First-principles data

GaAl4P5 (#82) was studied in SevenNet-l3i5 (machine-learned potential), where its volume equals 20.8 Å³ per atom.
Ti4Co3Cu (#47) was studied in r2SCAN+rVV10 (remark: doubtful), where its formation energy equals -0.33 eV per atom.
PbCd2ZnSe4 (#6) was studied in DFT-HSE06, where its lattice constant a equals 7.443 Å, its lattice constant b equals 4.264 Å, its lattice constant c equals 7.361 Å, its density equals 5.818 g/cm³, its mean distance to the nearest neighbour equals 2.595 Å and its β of the conventional cell equals 96.48 °.
CSi5 (#119) was studied in DFT (LDA) (remark: doubtful: it includes the strain energy of another functional's geometry), where its formation energy equals 0.24 eV per atom.
ZrSiSb2 (Amm2) was studied in DFT-PBEsol (remark: without LO-TO splitting), where its highest zone-center phonon frequency equals 349 cm⁻¹.
Pd2Cd5Ag (#65) was studied in PET-OMat-S (machine-learned potential) (remark: doubtful: it relaxed to a cell whose proportions differ from the given one's by over 8%), where its lowest optical phonon at the zone centre (negative if imaginary) equals 40.29 cm⁻¹.
SrIn2PbCl6 (#146) was studied in DFT-r2SCAN, where its volume equals 33.7 Å³ per atom.
Within DFT-HSE06, KGaSi (P63/mmc) is found to have a formation energy of -0.12 eV per atom.
2H-molybdenum ditelluride (#194) (+2% [11-20] uniaxial strain) was studied in r2SCAN+rVV10, where its volume equals 26.1 Å³ per atom. Experiment gives unstrained MoTe2 (P63/mmc) a volume of 24.96 Å³/atom (diffraction).
CaSc2SnO6 (#146) was studied in DFT-PBEsol, where its bulk modulus equals 158 GPa.
Within DFT-HSE06, Cd2PbS2Te (#44) is found to have a theoretical smallest direct gap of 2.258 eV.
Within DFT-PBEsol, La2GeCN4F2 (#12) (remark: doubtful: the cell and its end members may not have kept one structure) is found to have an energy of mixing from LaCN2F and LaGeN2F in the Cmcm structure of 31.65 meV/atom.
Within PET-OMat-S (machine-learned potential), HfW2N (Cmmm) is found to have a formation energy of -0.36 eV per atom.
Within PET-MAD-S 1.6+D3(BJ) (machine-learned potential), SiC2N4 (#224) is found to have a formation energy of -0.26 eV per atom.
Cu2CdGeTe4 (I-42m) was studied in DFT-r2SCAN, where its lowest optical phonon at the zone centre (negative if imaginary) equals 43.92 cm⁻¹.
Within DFT (LDA), VPd3 (Pm-3m) is found to have a net magnetic moment of 0.30 μB per atom.
Within DFT-r2SCAN, NbAlCo4 (#216) (remark: doubtful) is found to have a lowest optical phonon at the zone centre (negative if imaginary) of 93.30 cm⁻¹.
Within DFT-PBEsol, MgCu2SiS2Te2 (#5) is found to have an elastic Debye temperature of 270.6 K.
Within DFT-HSE06, Tl7Sn3 (#12) is found to have a theoretical band gap of 0.00 eV.
La3Bi2Se (#71) was studied in DFT-HSE06, where its formation energy equals -1.59 eV per atom.
CrB-type YGe (Cmcm) was studied in MACE-MPA-0 (machine-learned potential), where its volume equals 23.0 Å³ per atom.
Nb3VSe10 (#6) was studied in r2SCAN+D3(BJ), where its formation energy equals -0.57 eV per atom.
Re4S5Se3 (Cm) was studied in r2SCAN+D3(BJ), where its theoretical band gap equals 0.00 eV.
ZrVGe (#139) was studied in DFT-PBEsol, where its density of states within about 0.4 eV of the Fermi level equals 0.637 states/eV per atom.
Within DFT-r2SCAN, HfZr2Pd (#123) (remark: doubtful) is found to have a mean Fermi velocity of 3.217 10⁵ m/s.
TaNbCo10 (C2/m) was studied in PBEsol+SOC (remark: doubtful: it includes the strain energy of another functional's geometry), where its energy of mixing from TaCo5 and NbCo5 in the Cmmm structure equals 0.121 meV/atom.
Within DFT-PBEsol, LiBaZnF6 (#149) is found to have a volume of 14.5 Å³ per atom.
Within r2SCAN+rVV10, vanadium disilicide (#70) is found to have a volume of 12.5 Å³ per atom. As measured, VSi2 (P6422) has a volume of 12.82 Å³/atom (diffraction).
Within r2SCAN+D3(BJ), gittinsite (CaZrSi2O7) is found to have a lowest optical phonon at the zone centre (negative if imaginary) of 86.63 cm⁻¹, a mean electronic relative permittivity of 3.174 and a long-wavelength refractive index (mean over directions) of 1.782. When CaZrSi2O7 (C2) is measured, the refractive index is 1.736 (gittinsite, at 589 nm).
MgCu2SiS3Se (#8) was studied in DFT-PBEsol, where its hole mass (harmonic mean over directions) equals 0.581 m_e, its shear modulus (Hill average) equals 28.44 GPa, its Young's modulus (Hill average) equals 76.24 GPa, its Poisson's ratio (Hill average) equals 0.341 and its longitudinal speed of sound in a polycrystal equals 5.511 km/s.
Within rev-vdW-DF2, SnZr3STe7 (#156) is found to have a density of states within about 0.4 eV of the Fermi level of 0.388 states/eV per atom.
SnGeO4 (#119) ((001) biaxial strain, ε = -2.4%) was studied in DFT-PBEsol, where its volume equals 11.9 Å³ per atom.